Simulation summary

Al3P2As [P3m1] | DFT (PBEsol) | lowest Γ-point phonon frequency excluding acoustic modes (imaginary reported as negative) 74.97 1/cm | average high-frequency dielectric constant 8.709 | mean long-wavelength refractive index 2.951 | birefringence n∥ − n⊥ relative to the optic axis -0.003
RuHf4N5 [I4/mmm] | PET-MAD-S 1.6 (machine-learned potential) | E_f -1.47 eV atom⁻¹
NiAgSbBr [R3m], at 4.5 gigapascals | PET-OMAD-S (machine-learned potential) | volume 19.6 A^3/atom
HfPbO2S [P4/mmm], at 10 gigapascals | DFT (PBE) | volume 16.5 A^3/atom
Os2LiK2O6 [R-3] | r2SCAN meta-GGA (remark: doubtful: it includes the strain energy of another functional's geometry) | E_f -1.38 eV atom⁻¹
NiFeMn2 [P4/mmm], uniaxially strained by -2.25% along [110], zero transverse strain | DFT (PBE) | magnetization M 1.89 Bohr magnetons per atom
ordered InSe0.5S0.5, isolated sheet, +1.5% equibiaxial in-plane strain | DFT (PBEsol) | CBM effective mass 0.20 m₀
Nb2O5 [Pbam], +0.5% [010] uniaxial strain | DFT (PBEsol) (remark: without LO-TO splitting) | highest optical phonon frequency at Γ 982 1/cm; vs experiment: unstrained Nb2O5 (H, P2/m): highest zone-centre phonon 995 cm⁻¹ (298 K)
ZnSe, +2% [111] uniaxial strain | DFT (PBEsol) | strain energy 2.596 meV atom⁻¹ | σ_uniaxial (tensile > 0) 1.962 GPa
Ca2SbTaO6 [I4/m] | r2SCAN meta-GGA (remark: doubtful: it includes the strain energy of another functional's geometry) | E_f -2.62 eV atom⁻¹
Rb2Ca2AsSb [P4mm] | MACE-MPA-0 (machine-learned potential) | volume 37.4 A^3/atom
2H-WSe2 [P6_3/mmc], biaxially strained by +0.75% in the (0001) plane | PBE0 | theoretical bandgap 2.14 eV; vs experiment: unstrained WSe2 (P63/mmc): band gap 1.25 eV (an indirect gap, at an unstated temperature)
La3TiAl2O9 [Cmmm] | LAK | magnetization M 0.07 Bohr magnetons per atom
ordered Hf0.5Ti0.5O2 [P2_1/c], +2.25% shear, axes [001] and [010] | WC | CBM effective mass 0.95 m₀
Pb2NbZrO6 [P4/mmm], +2% biaxial strain in the (001) plane, other dimensions held | DFT (PBE) | theoretical bandgap 0.00 eV
SiO2 [P6_222] | HSE06 hybrid DFT | theoretical bandgap 7.25 eV; vs experiment: SiO2 (phase not stated): band gap 9.0 eV (indirect)